At the r2SCAN+SOC level, monoclinic Y4PAsBi2 in P2/m shows a volume of 27.3 Å³/atom.
According to DFT (PBEsol), trigonal GeSi2 in P3m1 (-1.2% uniaxial deformation along [0001]) has a volume of 20.7 Å³/atom.
According to rev-vdW-DF2, tetragonal SrAu2Zn2 in I4/mmm has a volume of 21.6 Å³/atom.
At the DFT (r2SCAN) level, tetragonal CsRbCaCl2Br2 in I4mm shows a volume of 36.6 Å³/atom.
According to PET-OMat-S (machine-learned potential), trigonal Sr2SnSe3 in P-3m1 has a volume of 30.4 Å³/atom.
According to PET-MAD-S 1.6 (machine-learned potential), SnGe5S2Te4 in Cm has a volume of 26.8 Å³/atom.
According to DFT (PBEsol), orthorhombic WRuIrCu in Pmmm has a volume of 13.6 Å³/atom.
According to DFT (PBEsol), Cd2ZnO3 in Cc (at 2.5 GPa) has a volume of 14.2 Å³/atom.
At the rigid-ion Morse (force field) level, Sr6ZrO8 in Fm-3m (at 8 GPa) shows a volume of 16.2 Å³/atom.
At the PET-OMAD-S (machine-learned potential) level, tetragonal YPt3B in P4mm shows a volume of 15.5 Å³/atom.
According to DFT (r2SCAN), Mo3W3Pt2 in R32 has a volume of 15.6 Å³/atom.
According to DFT (r2SCAN), orthorhombic BaAlIn2Ge in Imm2 has a volume of 26.9 Å³/atom.
Experiment gives HfGeO4 (I41/a) a volume of 10.34 Å³/atom (diffraction). According to r2SCAN+D3(BJ), HfGeO4 in I-4m2 has a volume of 12.2 Å³/atom.
At the DFT (PBEsol) level, tetragonal AgAl4 in I4/m shows a volume of 16.4 Å³/atom.
According to DFT (PBEsol), monoclinic LiCu2VS3Se in Cm has a volume of 21.2 Å³/atom.
At the DFT (PBEsol) level, monoclinic ordered LiTe0.5S1.5 in Cc shows a volume of 19.0 Å³/atom.
According to r2SCAN+rVV10, Ca2NiPtGa in Imm2 (at 6 GPa) has a volume of 18.6 Å³/atom.
According to DFT (r2SCAN), W5Ta4 in C2/m has a volume of 16.7 Å³/atom.
According to PET-OMat-S (machine-learned potential), Y2LuAuZn2 in P-3m1 has a volume of 22.5 Å³/atom.
According to DFT (PBEsol), hexagonal SrCaNCl in P6_3mc has a volume of 20.4 Å³/atom.
At the r2SCAN+SOC level, orthorhombic VTaP2 in Pmc2_1 shows a volume of 14.8 Å³/atom.
At the PET-OMat-S (machine-learned potential) level, cubic Sc2RuNi in Fm-3m shows a volume of 16.2 Å³/atom.
At the DFT-LDA level, tetragonal CoAl2 in P4/mmm shows a volume of 14.2 Å³/atom.
At the DFT (PBEsol) level, cubic ZrCuGa in F-43m shows a volume of 17.2 Å³/atom.
According to Stillinger-Weber (force field), orthorhombic CdZn3S2Se2 in Amm2 has a volume of 22.6 Å³/atom.
According to hybrid DFT (HSE06), V9Ti2Re in Cmmm (+1% biaxial strain in the (010) plane) has a volume of 13.9 Å³/atom.
At the hybrid DFT (HSE06) level, Zr2Fe2Al in Immm (+3% uniaxial strain along [100]) shows a volume of 16.1 Å³/atom.
According to HISS, TaNbW2 in Fm-3m has a volume of 16.6 Å³/atom.
At the optPBE-vdW level, Sc3Se2SF3 in R32 shows a volume of 15.7 Å³/atom.
At the DFT (PBEsol) level, cubic ScZnCoGa in F-43m shows a volume of 14.1 Å³/atom.
At the MACE-MPA-0 (machine-learned potential) level, tetragonal CoLi7 in I4/mmm shows a volume of 17.0 Å³/atom.
According to SevenNet-0 (machine-learned potential), rhombohedral PbSnSe2 in R3m has a volume of 29.8 Å³/atom.